DFT results

Ti16Sn7O46(CO2) (space group C2/m) by r2SCANh -> volume per atom 10.8 Å³ per atom
SrAlSi (space group P-6m2) by r2SCAN+rVV10 -> γ (most stable face and termination) 0.86 J m⁻², work function of the most stable termination of the lowest-energy surface 3.19 eV
V3Sb4 (space group C2/m) by r²SCAN -> G 38 GPa, E 94 GPa
HfVO₄ (space group P2/c), ion: Cu, by: interstitial, directions: 1 by HSE06 (on a learned potential's structures, which DFT didn't relax again where its forces were small, with any size correction from that potential's own relaxations, and in HSE06's lattice) -> HSE06 migration barrier of interstitial Cu along the lowest-energy path 0.7 eV
Cs2SiS3 (space group C2/m) by evGW0 -> calculated VBM–CBM gap 5.52 eV
Lu₁₆Cu₁₅NiO₄₈ (space group P-1) by r2SCAN+U (remark: the magnetic order is undecided) -> net magnetization 0.01 μB per atom
CdSnF₆ (space group R-3) by r2SCAN+rVV10 -> volume per atom 14.2 Å³ per atom [lab value: volume 15.06 Å³/atom (diffraction)]
Mg₈Hg₈Zn₁₅BeSe₃₂ (space group P-4) by HSEsol -> E_form -0.85 eV per atom
tetradymite-type Bi₂Te₂Se (space group R-3m) by r2SCAN+rVV10 -> work function difference ΔΦ between the two faces of a free-standing layer 0.00 eV
BaAg₂Te₂ (space group Pnma) by HSE -> HSE06 hole complexity factor 1.1, smallest eigenvalue of the HSE06 hole effective mass tensor 0.22 m_0, maximum effective mass of holes over all directions with the HSE06 hybrid functional 0.90 m_0, smallest HSE06-calculated vertical energy distance from the hole band to the next band near the VB edge 0.15 eV, assured Nv*K* for holes (HSE06) 1.1, assured valence-band density of states effective mass at the HSE06 level 0.47 m_0
full-Heusler Rh₂NiSn, (331)-oriented surface by r²SCAN -> surface energy γ 1.79 J m⁻²
Sc₃Ru₂Zn (space group P4/mmm), Fᵢ center by r²SCAN -> binding energy of a single interstitial F atom 3.50 eV, ΔV on adding one F atom 8.7 Å^3, Δμ_tot of the cell upon incorporation of a single F atom 0.00 Bohr magnetons
Hf₅Sn₂ (space group C2/m), (31-1)-oriented surface by the study of adsorption in HSE06+D4 (starting from r2SCAN's structures) -> ΔE_H* (HSE06+D4) -1.456 eV
tetradymite-type Sb2Te2Se (space group R-3m) by r2SCAN+rVV10 -> ρ 6.18 g/cc, energy above the convex hull of competing phases -12 meV atom⁻¹, cohesive energy (E_coh) 2.86 eV per atom
fcc In by r²SCAN -> volume per atom 26.2 Å³ per atom [lab value: In (I4/mmm): volume 26.02 Å³/atom (diffraction)]
Hf6N5 (space group C2/m) by r²SCAN -> E_form -1.77 eV per atom
CaB₄ (space group P4/mbm) by r2SCAN+rVV10 -> E_form -0.47 eV per atom
Nb₃Se₄ (space group P6₃/m), (12-30)-oriented surface by r²SCAN -> surface energy γ 0.75 J m⁻²
K2NiF4-type Rb₂ZnF₄ (space group I4/mmm) by r2SCAN+rVV10 -> volume per atom 16.3 Å³ per atom
MgCl₂·2H₂O (space group C2/m) by a hybrid's calculation of manganese's light (HSE06 ΔSCF on r2SCAN+U's structure, scaled to measurement) -> Mn²⁺ photoluminescence (PL) energy 1.86 eV
WRu₅ (space group P-62m), (11-21)-oriented surface by r²SCAN -> energy of adsorption of CO (r²SCAN meta-GGA) -2.51 eV
Ru₂NbAl (space group Fm-3m), (331)-oriented surface by r2SCAN+rVV10 -> surface energy γ 3.42 J m⁻²
V₆₄IrSi₃₁C₃₂ (space group P-6m2), spin-unpolarized by r²SCAN -> ρ 5.45 g/cc, cohesive energy (E_coh) 6.01 eV per atom, electronic density of states at the Fermi level N(EF) 0.53 per eV per atom
SrLaTa₂O₃N₃ (space group Pc) by r2SCAN+rVV10 -> calculated VBM–CBM gap 1.49 eV